Calculated properties

Q: What does DFT (PBEsol) give for WSiC₂ in #156 (+0.5% biaxial strain in the (0001) plane)?
A: The out-of-plane strain normal to (0001) is -0.291 %.

Task: estimate the r2SCAN meta-GGA result for Ta₂ZrC₃ in #164 (+0.8% uniaxial strain along [0001]).
Answer: mean ε_trans -0.194 %

Q: What does DFT (PBEsol) give for ordered Hf₀.₂₅Zr₀.₇₅Se₂ in #65?
A: The crystal density is 6.554 g/cm^3, the average nearest-neighbor distance is 2.803 angstrom, the lattice constant a is 9.183 angstrom, the cell parameter along the b axis is 13.04 angstrom, the unit cell dimension c is 4.588 angstrom and the ⟨d⟩ from the Se site to its 4 NNs is 2.815 angstrom.

Q: What does DFT (PBE) give for phenacite-type germanium nitride (+1% biaxial strain in the (0001) plane)?
A: The V/N is 13.1 Å³ per atom.

Task: estimate the DFT (PBEsol) result for bcc iron in #229.
Answer: crystal density 8.589 g/cm^3, average nearest-neighbor distance 2.412 angstrom, lattice constant a 2.785 angstrom and ⟨d⟩ from the Fe site to its 8 NNs 2.412 angstrom
When it is measured, the density is 7870 kg/m³, or 7.87 g/cm³ (at STP) and a = 2.93 Å (δ (bcc), high-temperature phase, X-ray diffraction).

Task: estimate the DFT (PBE) result for tetragonal barium titanate.
Answer: V/N 13.4 Å³ per atom
Experimentally, it has a volume of 12.86 Å³/atom (diffraction).

Q: What does r2SCAN meta-GGA give for hexagonal dicobalt germanide in #194 (at 4.5 GPa)?
A: The lattice constant a is 3.934 angstrom, the unit cell dimension c is 4.905 angstrom, the crystal density is 9.622 g/cm^3, the average nearest-neighbor distance is 2.332 angstrom and the average first-shell bond length around the Co site is 2.524 angstrom.
In experiments on Co2Ge (NiAs type, P63/mmc) at ambient pressure, a = 3.917, c = 5.045 Å. In experiments on Co2Ge (hexagonal, P63/mmc) at ambient pressure, the density is 8.91 g/cm³.

Task: estimate the HSE06@PBE result for GaAlN2 in P3m1.
Answer: theoretical bandgap 3.54 eV